{"formula": "delafossite AgInO2", "sg": "R-3m", "xc": "HSE06@PBE", "theoretical direct gap Eg,dir [eV]": 2.527, "observed": "smallest direct gap 3.0 eV (3-layer polytype, powder, diffuse reflectance)"}
{"formula": "aluminum tantalum sulfide AlTaS4", "sg": "Cmmm", "case": "uniaxial strain ε = +2% along [100]", "xc": "GGA-PBEsol", "volume [A^3/atom]": 19.7}
{"formula": "Sm-type metallic lithium", "case": "+2% uniaxial deformation along [0001], cell otherwise fixed", "xc": "BLYP", "lowest Γ-point phonon frequency excluding acoustic modes (imaginary reported as negative) [1/cm]": 103.1}
{"formula": "Ir-Co compound IrCo2", "sg": "P-3m1", "xc": "DFT-LDA", "remark": "not the ground state; without LO-TO splitting", "highest Γ-point phonon frequency [1/cm]": 312}
{"formula": "Sr3Sc3In2C2", "sg": "P-4m2", "xc": "rSCAN", "DOS near EF (about ±0.2 eV) [states/eV per atom]": 0.867}
{"formula": "CdPtCl6", "sg": "R-3", "xc": "SevenNet-l3i5 (machine-learned potential)", "remark": "without LO-TO splitting", "highest Γ-point phonon frequency [1/cm]": 323}
{"formula": "wurtzite CdS", "sg": "P63mc", "xc": "WC", "volume [A^3/atom]": 24.5, "observed": "volume 25.12 Å³/atom (diffraction)"}
{"formula": "WC-type molybdenum mononitride", "case": "uniaxial strain ε = +2% along [1-100]", "xc": "GGA-PBEsol", "theoretical band gap [eV]": 0.00, "observed": "unstrained MoN (P63mc): band gap 0 eV (a metal, no gap)"}
{"formula": "Al6N5Sb", "sg": "Cm", "xc": "DFT-LDA", "DOS near EF (about ±0.4 eV) [states/eV per atom]": 0.107}
{"formula": "Rb2FBr", "sg": "P4/mbm", "case": "uniaxial strain ε = +1% along [100]", "xc": "PBE+D3(BJ)", "effective mass of electrons [m_0]": 0.42}
{"formula": "MgZn6O7", "sg": "C2/m", "case": "-2.4% uniaxial strain along [010]", "xc": "r²SCAN", "effective mass of electrons [m_0]": 0.24}
{"formula": "InAlAsSb", "sg": "P3m1", "xc": "MACE-MPA-0 (machine-learned potential)", "volume [A^3/atom]": 29.4}
{"formula": "tantalum vanadium oxide Ta3VO8", "sg": "P2/m", "xc": "GGA-PBE", "net spin moment [μB per atom]": 0.22}
{"formula": "InGaSSe", "sg": "P3m1", "xc": "PBE+D4", "volume [A^3/atom]": 25.1}
{"formula": "Sn2Si7C", "sg": "P1", "xc": "r²SCAN", "unit cell dimension a [Å]": 3.822, "cell parameter along the b axis [Å]": 5.447, "unit-cell parameter c [Å]": 10.21, "ρ_calc [g/cm³]": 3.680, "⟨dNN⟩ [Å]": 2.236, "shortest center-to-vertex distance in the Si coordination polyhedron [Å]": 1.919}
{"formula": "SrSb2O6", "sg": "P-31m", "case": "on the lattice of SrBi2O6", "xc": "GGA-PBEsol", "effective mass of electrons [m_0]": 0.37}
{"formula": "Cr-Fe-Ni compound CrFeNi2", "sg": "Pmmm", "case": "biaxially strained by +0.8% in the (001) plane", "xc": "GGA-PBE", "net spin moment [μB per atom]": 0.00}
{"formula": "Ga2AlPAs2", "sg": "P3m1", "xc": "DFT-LDA", "enthalpy of formation [eV per atom]": -0.42}
{"formula": "InGaPAs", "sg": "R3m", "case": "biaxially strained by -0.5% in the (0001) plane", "xc": "HSE", "theoretical band gap [eV]": 0.74}
{"formula": "hafnium niobium oxide Hf3NbO8", "sg": "Pmm2", "case": "uniaxial strain ε = -2.25% along [001]", "xc": "GGA-PBE", "unit cell dimension a [Å]": 3.595, "cell parameter along the b axis [Å]": 7.180, "unit-cell parameter c [Å]": 5.082, "ρ_calc [g/cm³]": 9.576, "⟨dNN⟩ [Å]": 2.061, "shortest center-to-vertex distance in the Nb coordination polyhedron [Å]": 2.042}
{"formula": "GaAlB2N4", "sg": "Cm", "case": "+2.4% biaxial strain in the (001) plane", "xc": "GGA-PBEsol", "unit cell dimension a [Å]": 10.76, "cell parameter along the b axis [Å]": 2.894, "unit-cell parameter c [Å]": 4.999, "ρ_calc [g/cm³]": 4.231, "⟨dNN⟩ [Å]": 1.681, "shortest center-to-vertex distance in the N coordination polyhedron [Å]": 1.513}
{"formula": "β-germanium(IV) nitride", "sg": "P63/m", "xc": "r²SCAN", "lowest Γ-point phonon frequency excluding acoustic modes (imaginary reported as negative) [1/cm]": 112.6, "average high-frequency dielectric constant": 4.774, "direction-averaged n(0)": 2.185, "birefringence Δn (ne − no)": 0.032, "observed": "Ge3N4 (Fd-3m): refractive index 2.4 (Brillouin scattering combined with laser ultrasonics)"}
{"formula": "WAsBr", "sg": "P-6m2", "xc": "rev-vdW-DF2", "DOS near EF (about ±0.2 eV) [states/eV per atom]": 0.757}
{"formula": "cadmium zinc oxide CdZn2O3", "sg": "P63mc", "case": "uniaxial strain ε = +2.4% along [0001]", "xc": "GGA-PBEsol", "unit cell dimension a [Å]": 3.285, "unit-cell parameter c [Å]": 16.89, "ρ_calc [g/cm³]": 6.125, "⟨dNN⟩ [Å]": 1.997, "shortest center-to-vertex distance in the Zn coordination polyhedron [Å]": 1.945, "d_max from Zn to its first coordination shell [Å]": 2.007}